Calculated properties

- Cu2ZnAs2 (space group No. 166): r2SCAN+rVV10 computed band gap 0.00 eV
- Cs2MoCl6 (space group No. 225): r2SCAN+U+rVV10 density 3.60 g/cm³, energy above competing phases -61 meV/atom
- Li2FeF4 (space group P4/mmm): r2SCANh volume 16.7 Å³/atom
- YMo2N3 (space group No. 71): r2SCAN computed band gap 0.00 eV
- Ag2TaXeF11 (space group No. 15): HSE06 computed least direct gap 1.32 eV
- Cu2ZrGeO6 (space group No. 12): r2SCAN+U volume 12.4 Å³/atom
- (010)-oriented LaMoN3 surface (space group No. 33): r2SCAN surface energy 0.98 J/m2
- RhGa3 (space group No. 63): r2SCAN energy of formation -0.45 eV/atom; vs observed: RhGa3 (P42/mnm): formation enthalpy = -179 kJ/mol (by direct synthesis calorimetry)
- β-MnNi: r2SCAN largest atomic moment 3.78 μB, magnetisation 2.24 T, size of the spin polarisation at Fermi level 40 %
- W4MnSi2 (space group No. 12): r2SCAN density 14.00 g/cm³, energy above competing phases 202 meV/atom, cohesive energy 6.33 eV/atom, states at Fermi level 0.44 per eV per atom
- Ti3N2 (space group R-3c), (11-20) surface: r2SCAN surface energy 2.70 J/m2
- SrZnS2 (space group No. 31): r2SCAN density 3.82 g/cm³, energy above competing phases 40 meV/atom, cohesive energy 3.98 eV/atom